NiAuSn4 [P4/mmm, tetragonal] was studied in r2SCAN, where its a equals 4.516 Å, its lattice constant c equals 6.668 Å, its mass density equals 8.918 g/cm^3, its mean nearest-neighbour distance equals 2.762 Å and its avg. distance from Ni to its 8 NNs equals 2.739 Å.

A substitutional B impurity at the O site in hexagonal zirconium monoxide [P-62m, hexagonal] (1 out of 18) was studied in r2SCAN, where its a equals 5.335 Å, its lattice constant c equals 3.163 Å, its average of the 5 shortest interatomic distances from the doping site equals 2.275 Å and its volumetric strain based on volume per atom equals 1.341 %.

Within PBEsol, Ti5CuAl4 [P4/mmm, tetragonal] is found to have an a of 2.791 Å, a lattice constant c of 19.71 Å, a mass density of 4.444 g/cm^3, a mean nearest-neighbour distance of 2.754 Å and a shortest interatomic distance d_min of 2.667 Å.

NaO3 [Imm2] was studied in r2SCAN, where its a equals 3.067 Å, its lattice constant b equals 5.430 Å, its lattice constant c equals 5.917 Å, its mass density equals 2.392 g/cm^3, its mean nearest-neighbour distance equals 1.599 Å and its shortest interatomic distance d_min equals 1.342 Å. When it is measured, a = 3.507 Å (powder X-ray diffraction, on the paper's own axes).

A substitutional Zn impurity at the Pt site (next to 8 Pt and 4 Rh) in Rh3Pt5 [I4/mmm, tetragonal] (with 5% zinc) was studied in r2SCAN, where its a equals 5.495 Å, its lattice constant c equals 7.755 Å, its average of the 12 shortest interatomic distances from the doping site equals 2.716 Å and its volumetric strain based on volume per atom equals -0.451 %.

Sb substituting for Cd in Cu2CdSnTe4 [I-42m] (1 in 5) was studied in r2SCAN, where its a equals 6.277 Å, its lattice constant c equals 12.48 Å, its average of the 4 shortest interatomic distances from the doping site equals 3.004 Å and its volumetric strain based on volume per atom equals 1.652 %.

Within PBEsol, a substitutional Re impurity at the Si site in zircon-type hafnium silicate (with 25% rhenium) is found to have an a of 6.600 Å, a lattice constant c of 6.207 Å, an average of the 4 shortest interatomic distances from the doping site of 1.867 Å and a volumetric strain based on volume per atom of 4.601 %.

Ru3IrCo3 [P3m1] was studied in r2SCAN, where its a equals 2.657 Å and its lattice constant c equals 28.93 Å.

Within r2SCAN, Y6As2PS3 [P-1] is found to have an a of 4.004 Å, a lattice constant b of 7.996 Å and a lattice constant c of 8.942 Å.

A substitutional Cl impurity at the S site (7-fold site) in Na2PtS2 [Cmc21, orthorhombic] (1 out of 12) was studied in r2SCAN, where its a equals 3.584 Å, its lattice constant b equals 10.37 Å, its lattice constant c equals 10.84 Å, its average of the 2 shortest interatomic distances from the doping site equals 2.624 Å and its volumetric strain based on volume per atom equals 0.627 %.

Within r2SCAN+D3(BJ), NbS2 (niobium disulfide) [R3m, rhombohedral] is found to have an a of 3.357 Å, a lattice constant c of 53.21 Å, a mass density of 4.519 g/cm^3, a mean nearest-neighbour distance of 2.471 Å and an average spacing between neighboring layers of 5.912 Å. Measurements on NbS2 (rhombohedral, R3m) find a density of 4.4 g/cm³ (298 K).

Within r2SCAN, a substitutional Sn impurity at the Bi site in K2AgBi [Cmcm, orthorhombic] (1 out of 8) is found to have an a of 10.58 Å, a lattice constant b of 8.502 Å, a lattice constant c of 6.379 Å, an average of the 2 shortest interatomic distances from the doping site of 2.711 Å and a volumetric strain based on volume per atom of -0.031 %.

A substitutional Br impurity at the Cl site in Tl2InTiCl6 [R-3, rhombohedral] (1 out of 18) was studied in r2SCAN, where its a equals 7.925 Å, its lattice constant c equals 16.51 Å, its average distance from the dopant site to its nearest neighbor equals 2.661 Å and its volumetric strain based on volume per atom equals 1.422 %.

Within rVV10, Cr substituting for S in GaS [R-3m] (7.14% Cr) is found to have an a of 3.661 Å, a lattice constant c of 22.57 Å, an average of the 3 shortest interatomic distances from the doping site of 2.703 Å and a volumetric strain based on volume per atom of -2.823 %.

A substitutional Zr impurity at the Hf site (site 4 of 4) in Hf4TiV2N7 [R3m, rhombohedral] (with 25% zirconium) was studied in PBEsol (remark: not the ground state; doubtful), where its a equals 3.095 Å, its lattice constant c equals 52.32 Å, its average of the 6 shortest interatomic distances from the doping site equals 2.257 Å and its volumetric strain based on volume per atom equals 0.449 %.

A substitutional As impurity (site 2 of 2) in 4H hexagonal silver (1 out of 36) was studied in r2SCAN, where its a equals 2.912 Å, its lattice constant c equals 9.451 Å, its average of the 12 shortest interatomic distances from the doping site equals 2.919 Å and its volumetric strain based on volume per atom equals 0.201 %.